| Crystal | Space group | Case | observed | Functional | Result |
|---|---|---|---|---|---|
| Pb₂EuCaLi₄ | P4/mmm, tetragonal | - | - | r2SCAN+rVV10 | bulk elastic modulus 34 GPa |
| beta-PbO2 | P42/mnm | - | - | r2SCAN+rVV10 | G-modulus 48 GPa; Young's modulus 130 GPa |
| CsBF₄ (cesium fluoborate) | Pnma, orthorhombic | - | - | HSE06 | calculated minimum direct energy gap 10.08 eV |
| MoNaCs₂F₆ | P6̄m2, hexagonal | - | - | r2SCAN | crystallographic density D_x 4.56 g/cc; energy relative to competing phases 87 meV atom⁻¹; energy of cohesion 4.20 eV/atom |
| PtCoFe₂N | P4/mmm, tetragonal | - | - | r2SCAN | E_f -0.20 eV/atom |
| Fe₂CoNiSe₈ | P2/m, monoclinic | - | - | r2SCAN+rVV10 | crystallographic density D_x 7.00 g/cc; energy relative to competing phases 24 meV atom⁻¹; energy of cohesion 3.77 eV/atom; DOS(E_F) 0.20 per eV per atom |
| cotunnite hafnium(IV) oxide | - | - | HfO2 (phase not stated): cohesive energy = 7.98 eV per atom (atomization enthalpy at 298 K, from measured heats, thermochemical cycle); HfO2 (tetragonal, P42/nmc): density = 10010 kg/m³ | r2SCAN | crystallographic density D_x 11.83 g/cc; energy relative to competing phases 113 meV atom⁻¹; energy of cohesion 7.74 eV/atom |
| ilmenite-type MnNiO₃ | - | start: HSE06 | MnNiO3 (rhombohedral, R-3): band gap = 2.2 eV (nanostructure, UV-visible absorption) | G₀W₀@HSE06 | bandgap from single-shot GW on top of HSE06 3.50 eV; minimum spin-conserving direct band gap (HSE06+G0W0) 3.57 eV; spin splitting of the conduction band edge (HSE06+G0W0) 0.21 eV; valence band edge spin splitting (HSE06+G0W0) 0.09 eV |
| Mo₂CuGdK₂O₁₀ | P1̄, triclinic | - | - | HSE06 | average volume per atom 15.6 Å^3/atom |
| HfTlCsO₃ | I4mm, tetragonal | - | - | HSE06 | average volume per atom 23.1 Å^3/atom |
| Si₃PO₄N₃ | R3m, rhombohedral | - | - | r2SCAN | G-modulus 139 GPa; Young's modulus 349 GPa |
| LuCN₂Cl | Cccm, orthorhombic | - | - | PBE | average volume per atom 16.2 Å^3/atom |
| TaTiO₄ | Cmmm, orthorhombic | - | - | r2SCAN+U | maximum magnetic moment on an individual atom 0.69 μB; saturation magnetic polarisation J_s 0.00 T |
| Cr₂FeTe₄ | C2/m, monoclinic | - | - | r2SCAN+rVV10 | average volume per atom 23.9 Å^3/atom |
| Rh₃LaB₂ | P6/mmm, hexagonal | - | - | r2SCAN | E_f -0.72 eV/atom |
| PtNa₂Cl₆ | Fm3̄m, cubic | - | - | HSE06, on r2SCAN+rVV10's cells | pressure coefficient of the HSE06 band gap -83.3 meV per GPa |
| GdCd2 | P6/mmm | - | - | r2SCAN | G-modulus 31 GPa; Young's modulus 79 GPa |
| Ga₂B₃P₅O₂₀ | C2, monoclinic | - | - | r2SCAN | crystallographic density D_x 2.97 g/cc; energy relative to competing phases 13 meV atom⁻¹; energy of cohesion 5.67 eV/atom |
| NiY₂BaO₅ | Immm, orthorhombic | - | - | r2SCAN+U+rVV10 | magnetic moment per atom 0.00 Bohr magnetons per atom |
| PdNiAc₂O₆ | R3̄, rhombohedral | - | - | r2SCAN+U | E_f -2.42 eV/atom |
| alpha-NaFeO2-type HfSrN₂ | - | - | - | PBE | magnetic moment per atom 0.00 Bohr magnetons per atom |
| FePS4 | P-42m | - | - | r2SCAN+rVV10 | calculated minimum direct energy gap 0.82 eV |
| Cr2OsO6 | P42/mnm | - | - | r2SCAN+U | E_f -1.86 eV/atom |
| FeVP₂ | Pmn2₁, orthorhombic | - | - | r2SCAN | magnetic moment per atom 0.72 Bohr magnetons per atom |
| MnAg₃O₄ | P4̄3n, cubic | - | - | PBE | magnetic moment per atom 0.00 Bohr magnetons per atom |
| Ni₆Mn₂H | P4/mmm, tetragonal | - | - | r2SCAN | E_f -0.18 eV/atom |
| SnCuLaS₃ | Cmcm, orthorhombic | - | - | r2SCAN | magnetic moment per atom 0.00 Bohr magnetons per atom |
| InI | Pm-3m | - | InI (Cmcm): density = 5.3 g/cm³ | HSEsol | calculated minimum direct energy gap 1.41 eV; calculated SOC-corrected band gap 0.66 eV; crystallographic density D_x 5.72 g/cc; energy relative to competing phases 59 meV atom⁻¹ |
| PbPt₂Ba | P6₃/mmc, hexagonal | - | - | r2SCAN | G-modulus 19 GPa; Young's modulus 52 GPa |
| 1T-titanium(II) chloride | - | double counting: following, kelvin: 600 | - | PBEsol+DMFT at 600 K, paramagnetic | DMFT gap in the paramagnetic phase 0.8 eV; max. long-lived local moment m_z (DMFT, PM phase) 1.9 μB; largest instantaneous local magnetic moment along one axis from DMFT 2.07 μB |
| SrPbF6 | R-3 | - | - | r2SCAN+rVV10 | E_f -2.97 eV/atom |
| Ba₃Li₂C₆S₄ | R3̄m, rhombohedral | - | - | r2SCAN+rVV10 | magnetic moment per atom 0.00 Bohr magnetons per atom |